{"compound": "GaScSeTe2", "space_group": "R-3m", "method": "r²SCAN+rVV10", "density of states within about 0.2 eV of the Fermi level [states/eV per atom]": 0.274}
{"compound": "BaMg4Ga2Sn", "space_group": "P4/mmm", "method": "PET-OMAD-S (machine-learned potential)", "volume [Å³ per atom]": 25.3}
{"compound": "AlSc2N3", "space_group": "I4/mmm, tetragonal", "system": "pressure: 4.5 GPa", "method": "optB88-vdW", "theoretical band gap [eV]": 0.26}
{"compound": "Al2Ru7", "space_group": "P-3m1, trigonal", "system": "fixed Fe7Al2 cell", "method": "DFT-r2SCAN", "density of states within about 0.2 eV of the Fermi level [states/eV per atom]": 0.708, "spin polarisation near the Fermi level [%]": -6.55, "largest spin moment on one atom [μB]": 1.267}
{"compound": "RuYLa2Ca", "space_group": "P4/mmm, tetragonal", "method": "DFT-r2SCAN", "energy of formation [eV per atom]": -0.18}
{"compound": "ZnAuNiY", "space_group": "R3m, rhombohedral", "method": "HISS", "bulk modulus [GPa]": 93}
{"compound": "CuCd", "space_group": "P-6m2, hexagonal", "method": "DFT (LDA)", "density of states within about 0.2 eV of the Fermi level [states/eV per atom]": 0.299, "mean Fermi velocity [10⁵ m/s]": 11.81}
{"compound": "Mg4SSe2Te", "space_group": "R3m", "method": "DFT-HSE06", "mean electron mass [electron masses]": 0.22}
{"compound": "ordered Cs0.4Li0.6I", "space_group": "C2/m, monoclinic", "system": "pressure: 6 GPa", "method": "DFT-HSE06", "theoretical smallest direct gap [eV]": 4.970}
{"compound": "HgPbS2", "space_group": "Cm", "method": "DFT-HSE06", "theoretical band gap [eV]": 1.73}
{"compound": "MgRb2SiSe4", "space_group": "I-42m, tetragonal", "method": "DFT-HSE06", "lowest optical phonon at the zone centre (negative if imaginary) [cm⁻¹]": 46.98}
{"compound": "MoZnAl2", "space_group": "I-4m2", "method": "SevenNet-0 (machine-learned potential)", "volume [Å³ per atom]": 14.7}
{"compound": "CsK3Cl4", "space_group": "Cmmm", "system": "+4.5% biaxial strain in the (010) plane", "method": "rVV10", "theoretical band gap [eV]": 4.26}
{"compound": "SnFeRuZr", "space_group": "F-43m, cubic", "system": "uniaxial strain ε = +2.4% along [110]", "method": "r²SCAN+rVV10", "remark": "doubtful: the gap is so narrow that the bands may be crossed or inverted", "theoretical band gap [eV]": 0.10}
{"compound": "ordered Cs0.5Rb1.5NiO2", "space_group": "Amm2, orthorhombic", "method": "r²SCAN50", "net moment [μB per atom]": 0.40}
{"compound": "tantalum diboride", "space_group": "I41/amd, tetragonal", "method": "vdW-DF3-opt2", "energy of formation [eV per atom]": -0.65, "experiment": "TaB2 (hexagonal, P6/mmm): formation enthalpy = -52 kcal/mol"}
{"compound": "NaBrF2", "space_group": "P63/mmc, hexagonal", "system": "pressure: 8 GPa", "method": "DFT-r2SCAN", "change in volume [%]": -16.11}
{"compound": "ordered KAuSe0.75S0.25", "space_group": "Pm, monoclinic", "method": "GW (G0W0 from HSE06)", "theoretical band gap [eV]": 3.54}
{"compound": "Bi3Mg2As", "space_group": "C2, monoclinic", "method": "HSEsol+SOC", "theoretical band gap [eV]": 0.24}
{"compound": "La2SrSe3", "space_group": "P-3m1, trigonal", "method": "DFT-r2SCAN", "density [g/cm³]": 5.708, "mean distance to the nearest neighbour [Å]": 3.059, "lattice constant a [Å]": 4.349, "lattice constant c [Å]": 10.70, "mean distance from the Sr site to its 6 nearest neighbours [Å]": 3.105}
{"compound": "In2AuAsTe2", "space_group": "I-4m2, tetragonal", "method": "PET-OMAD-S (machine-learned potential)", "shear modulus (Hill average) [GPa]": 16.37, "Young's modulus (Hill average) [GPa]": 44.30, "elastic constant C11 [GPa]": 74.30, "elastic constant C12 [GPa]": 32.07, "elastic constant C13 [GPa]": 43.85, "elastic constant C33 [GPa]": 65.19}
{"compound": "Mo2CrLi3O6", "space_group": "C2/m, monoclinic", "method": "PBEsol+DMFT", "remark": "not the ground state", "largest lasting moment of a d shell in the paramagnet [μB]": 2.386, "largest instantaneous moment of a d shell [μB]": 2.652}
{"compound": "ordered In0.5Ga0.5N", "space_group": "R3m, rhombohedral", "method": "DFT-HSE06", "theoretical band gap [eV]": 1.26, "experiment": "In0.5Ga0.5N (alloy, wurtzite, P63mc): band gap = 1.75 eV (film, 295 K, optical absorption)"}
{"compound": "ordered Ta4Al0.5Ga0.5Ge", "space_group": "P422, tetragonal", "system": "(001) in-plane biaxial strain of +2.4%", "method": "HISS+SOC", "volume [Å³ per atom]": 17.2}
{"compound": "B2PSb", "space_group": "R3m", "system": "+4.5% biaxial strain in the (0001) plane", "method": "HSEsol", "theoretical smallest direct gap [eV]": 1.471}
{"compound": "KFeO6Cl", "space_group": "P312", "method": "DFT-PBEsol", "theoretical band gap [eV]": 0.18}
{"compound": "Hg2KBSe2S2", "space_group": "Pmn21, orthorhombic", "system": "fixed AgHg2BSe2S2 cell", "method": "DFT-r2SCAN", "remark": "doubtful: this method may have relaxed the cell to another structure than the given one", "theoretical smallest direct gap [eV]": 0.960}
{"compound": "zinc metavanadate", "space_group": "Amm2, orthorhombic", "method": "LDA+U", "mean electron mass [electron masses]": 1.56}
{"compound": "Sn4S6TeSe", "space_group": "P1", "method": "HSE06+D3(BJ)", "remark": "doubtful: the cell and its end members may not have kept one structure", "energy of mixing from Sn2S3Se and Sn2S3Te in the P-1 structure [meV/atom]": 10.70}
{"compound": "ordered Ba0.5Sr0.25Ca0.25S", "space_group": "Cmmm, orthorhombic", "method": "DFT-PBEsol", "remark": "doubtful", "mean electron mass [electron masses]": 0.42}
{"compound": "YTeF", "space_group": "P63mc, hexagonal", "system": "fixed YSeF cell", "method": "DSH", "theoretical smallest direct gap [eV]": 2.805}
{"compound": "CuTaTi", "space_group": "P4/nmm, tetragonal", "system": "pressure: 9 GPa", "method": "HISS", "density of states within about 0.2 eV of the Fermi level [states/eV per atom]": 0.721}